Computed values

Formula  Space group  Case  experiment  Functional  Result
AgScS2  R3m  -  -  DFT (PBE)  unit-cell parameter a 3.766 Å; unit-cell parameter c 20.63 Å
SrAl4  I4/mmm  Ba at the Sr position (Ba_Sr), 1 of 5 replaced  -  r2SCAN meta-GGA  unit-cell parameter a 4.465 Å; unit-cell parameter c 11.26 Å; mean dopant–neighbour distance over the 16 closest atoms 3.516 Å; relative change in volume per atom 1.249 %
GaAl5As6  Pmm2  C substituting for As (site 1 of 4), 1 in 12  -  r2SCAN meta-GGA  unit-cell parameter a 3.933 Å; b-axis length 11.90 Å; unit-cell parameter c 5.559 Å; mean dopant–neighbour distance over the 4 closest atoms 2.011 Å; relative change in volume per atom -5.109 %
In2GaAlN4  P21  Fe substituting for Ga, 1 in 4  -  DFT (PBEsol)  unit-cell parameter a 6.650 Å; b-axis length 5.353 Å; unit-cell parameter c 6.727 Å; mean dopant–neighbour distance over the 4 closest atoms 1.984 Å; relative change in volume per atom 0.050 %
InGa2Se3  P3m1  I substituting for Se (site 4 of 6), 1 in 18  -  PBE+D3(BJ)  unit-cell parameter a 3.891 Å; unit-cell parameter c 24.17 Å; mean dopant–neighbour distance over the 3 closest atoms 2.833 Å; relative change in volume per atom 1.818 %
Nb2CN  P-6m2  -  -  DFT (PBEsol)  unit-cell parameter a 2.982 Å; unit-cell parameter c 5.693 Å; theoretical density 8.025 g cm⁻³; mean nearest-neighbour distance 2.231 Å; minimum atomic pair distance r_min 2.228 Å
AlAs  -  -  a = 5.66 Å (298 K), density 3.72 g/cm³  DFT (PBEsol)  unit-cell parameter a 5.681 Å; theoretical density 3.691 g cm⁻³; mean nearest-neighbour distance 2.460 Å; mean bond length at the As site for 4-fold coordination 2.460 Å
Al2AsP  P-4m2  -  -  DFT (PBE)  unit-cell parameter a 3.976 Å; unit-cell parameter c 5.621 Å
Ga3AlO6  R3  Sn at the Ga position (Sn_Ga) (site 1 of 3), 1 of 12 replaced  -  r2SCAN meta-GGA  unit-cell parameter a 4.982 Å; unit-cell parameter c 13.42 Å; mean dopant–neighbour distance over the 6 closest atoms 2.148 Å; relative change in volume per atom 2.891 %
TiSiC2  R3m  P at the C position (P_C) (next to 1 Si and 3 Ti), 1 of 14 replaced  -  r2SCAN meta-GGA  unit-cell parameter a 3.205 Å; unit-cell parameter c 16.38 Å; mean dopant–neighbour distance over the 4 closest atoms 2.290 Å; relative change in volume per atom 3.576 %
sulvanite-type Cu3VSe4  -  -  a = 5.564 Å (X-ray diffraction)  DFT (PBEsol)  unit-cell parameter a 5.519 Å
Bi2Te3  R-3m  -  a = 4.376, c = 30.39 Å (trigonal), density 7.7 g/cm³ (tetradymite)  PBE+D3(BJ)  unit-cell parameter a 4.378 Å; unit-cell parameter c 30.20 Å; theoretical density 7.956 g cm⁻³; mean nearest-neighbour distance 3.100 Å; average interlayer distance d 10.07 Å
CaZn5  P6/mmm  Al substituting for Zn (6-fold site), 6.67% Al  -  DFT (PBEsol)  unit-cell parameter a 5.297 Å; unit-cell parameter c 4.168 Å; mean dopant–neighbour distance over the 6 closest atoms 2.607 Å; relative change in volume per atom 0.688 %
C14 ScOs2  -  -  a = 5.179, c = 8.484 Å (C14)  r2SCAN meta-GGA  unit-cell parameter a 5.170 Å; unit-cell parameter c 8.562 Å
NbTaCo6  P4/mmm  -  -  DFT (PBEsol)  unit-cell parameter a 3.592 Å; unit-cell parameter c 7.195 Å; theoretical density 11.22 g cm⁻³; mean nearest-neighbour distance 2.539 Å; mean bond length at the Nb site for 12-fold coordination 2.539 Å
PbSO3  P21/m  -  a = 4.505, b = 5.333, c = 6.405 Å (X-ray diffraction, on the paper's own axes), density 6.37 g/cm³ (scotlandite)  r2SCAN meta-GGA  unit-cell parameter a 4.506 Å; b-axis length 5.341 Å; unit-cell parameter c 6.353 Å; theoretical density 6.490 g cm⁻³; mean nearest-neighbour distance 1.742 Å; conventional unit cell angle β 106.0 degrees